First-principles data

crystal  space group  system  observed  functional  remark  result
tetragonal silver zinc tin sulfide  I-42m  biaxially strained by +1.5% in the (001) plane  -  CAM-B3LYP  -  calculated smallest direct gap 4.022 eV; energy relative to the unstrained cell 2.187 meV/atom; mean in-plane stress, positive in tension 0.982 GPa
4H-zinc sulfide  -  under 5 GPa  ZnS (4H, P63mc) at ambient pressure: band gap = 3.85 eV  PBEsol+D3(BJ)  -  calculated smallest direct gap 2.285 eV
tetragonal cadmium diarsenide  I4122  [110] axis strained by -2.4%, remaining dimensions unchanged  -  TASK  -  calculated smallest direct gap 1.781 eV
tetragonal CdLiPTe4  I-4  [110] axis strained by -2.4%, remaining dimensions unchanged  -  HSE06  -  calculated smallest direct gap 1.840 eV; energy relative to the unstrained cell 1.660 meV/atom; uniaxial stress, positive in tension -0.653 GPa
tetragonal CdLiRbS2  I-4m2  -  -  GW (G₀W₀@HSE06)  -  calculated smallest direct gap 3.748 eV
rhombohedral Al2Ga2N5Sc  R3m  +1% biaxial strain in (0001), no Poisson relaxation  -  HSE12  -  calculated smallest direct gap 4.096 eV; energy relative to the unstrained cell 3.362 meV/atom; mean in-plane stress, positive in tension 4.587 GPa
trigonal Al5As2InP4  P3m1  -  -  evGW0@r²SCAN  -  calculated smallest direct gap 2.284 eV
tetragonal Mg5SeTe4  I-4m2  biaxially strained by -1% in the (001) plane  -  HSEsol  -  calculated smallest direct gap 2.927 eV
cubic CaSnSr  F-43m  -  -  r²SCAN  -  calculated smallest direct gap 0.836 eV
GaSc3InN5  Imm2  -  -  DD-r²SCANH+SOC  -  calculated smallest direct gap 2.377 eV
tetragonal As2Ga3Sb  I-4m2  -  -  HSE06  -  calculated smallest direct gap 0.797 eV
wolframite-type ScTaO4  P2/c  +0.75% biaxial strain in the (010) plane  -  HSE06  -  calculated smallest direct gap 5.748 eV; energy relative to the unstrained cell 1.389 meV/atom; mean in-plane stress, positive in tension 2.551 GPa
tetragonal AgBeNaSe4Si  I-4  -1.6% uniaxial deformation along [110]  -  HSE06  -  calculated smallest direct gap 2.715 eV
hexagonal BeCsSb  P-6m2  -  -  AM05  -  calculated smallest direct gap 0.883 eV
cubic Cu4InLa  F-43m  -  -  HSE06  -  calculated smallest direct gap 0.617 eV
tetragonal yttrium niobate  I41/amd  [100], [001] shear strain component = +4.5%  unstrained YNbO4 (C2/c): optical gap = 4.3 eV (luminescence excitation spectrum)  r²SCAN  -  calculated smallest direct gap 4.600 eV
rhombohedral zirconium disulfide  R-3m  -  -  HSE06+D3(BJ)  -  calculated smallest direct gap 2.315 eV
rhombohedral Al4InP4Sb  R3m  [11-20] axis strained by +3%, remaining dimensions unchanged  -  HSE06  -  calculated smallest direct gap 1.240 eV
Ba3Sn2O7  Cmmm  +2% biaxial strain in the (001) plane, other dimensions held  -  HSE06  -  calculated smallest direct gap 3.409 eV
luzonite AsCu3S4  -  +1% uniaxial deformation along [100]  unstrained AsCu3S4 (I-42m): band gap = 1.2 eV  HSE06  doubtful  calculated smallest direct gap 1.234 eV
tetragonal Al2As3Ga  I-4m2  +1% uniaxial deformation along [001]  -  optPBE-vdW  -  calculated smallest direct gap 1.007 eV
trigonal Pt2S3Se3Zr  P3m1  -  -  HSE06+D3(BJ)  doubtful: the gap is so narrow that the bands may be crossed or inverted  calculated smallest direct gap 1.296 eV
trigonal BaLi2Sb2Sr  P-3m1  -  -  SCAN  -  calculated smallest direct gap 1.303 eV
orthorhombic Cs3I4Rb  Cmmm  -  -  MS1  -  calculated smallest direct gap 4.577 eV